* CaBa2H6 (space group Pnma): HSE06 calculated minimum vertical gap between the valence and conduction bands 3.67 eV, calculated Eg^SOC 3.55 eV
* GeSiO4 (space group C2/c): HSEsol calculated minimum vertical gap between the valence and conduction bands 6.46 eV, calculated Eg^SOC 6.27 eV, ρ_calc 3.77 g/cc, energy relative to competing phases 68 meV per atom
* Ca7Ge2S6 (space group R-3m): r²SCAN calculated minimum vertical gap between the valence and conduction bands 1.27 eV, calculated Eg^SOC 0.93 eV
* monoclinic HfO2 (space group P2_1/c): HSE06 calculated minimum vertical gap between the valence and conduction bands 5.77 eV, calculated Eg^SOC 5.69 eV [experimental value: smallest direct gap 5.61 eV (monoclinic, powder, 300 K, diffuse reflectance), band gap 5.9 eV]
* Cd2TeO5 (space group C2/c): HSE06 calculated minimum vertical gap between the valence and conduction bands 2.25 eV
* AlBeScSiC3 (space group P6_3mc): HSE06 calculated minimum vertical gap between the valence and conduction bands 2.08 eV
* ZnCdPBr (space group Pna2_1): HSE06 calculated minimum vertical gap between the valence and conduction bands 2.44 eV
* Ba2Mg2As2S (space group R-3m): HSE06 calculated minimum vertical gap between the valence and conduction bands 2.36 eV